crystal	space group	functional	remark	net moment [μB per atom]	expt.
SnCrRh2	I4/mmm	DFT-r2SCAN	-	0.00	-
SnTe5	P2/m	r2SCAN+rVV10	-	0.00	-
V2La5O12	C2	r2SCAN+U	the magnetic order is undecided	0.05	-
BiPdLa	F-43m	r2SCANh	-	0.00	-
Th2RuSi3	Imm2	DFT-r2SCAN	-	0.00	-
RuNdCa2O6	Pc	r2SCAN+rVV10	4f moments left out	0.00	-
Ru5Zr2Si3	Cmc21	DFT-r2SCAN	-	0.00	-
CrYN2	Pnma	DFT-r2SCAN	-	0.00	-
AlCaSiO4F	C2/c	DFT-r2SCAN	-	0.00	-
Na2Al2TeS3	Fmm2	DFT-r2SCAN	-	0.00	-
GaAlP2O8	C2	DFT-r2SCAN	-	0.00	-
CrO2	Pnma	DFT-HSE06	-	0.67	CrO2 (phase not stated): saturation moment per atom = 0.64 μB (10 K)
pyrite-type Ir3Te8	R-3	r2SCAN+rVV10	-	0.00	-
Mn5Ge3	P63/mcm	DFT-r2SCAN	-	1.93	net moment = 1.62 μB/atom (on a bulk sample)
Hf3ZrN	Cm	DFT-r2SCAN	-	0.00	-
Rb2SbF5	Cmcm	DFT-r2SCAN	-	0.00	-
La2LiCsS4	Cmcm	r2SCAN+rVV10	-	0.00	-
PbPd5As	P4/mmm	DFT-r2SCAN	-	0.00	-
Rb2CaTe2O6	R-3m	DFT-r2SCAN	-	0.00	-
TiLiKF6	Pnma	DFT-r2SCAN	-	0.00	-
double perovskite MnSr2TeO6	P21/c	r2SCAN+U	-	0.00	-
Ga2SiTe	I-42d	DFT-r2SCAN	-	0.00	-
Ga4NiSm	Cmcm	DFT-PBEsol	4f moments left out	0.00	-
RhLa2Ge3	P6/mmm	DFT-r2SCAN	-	0.00	-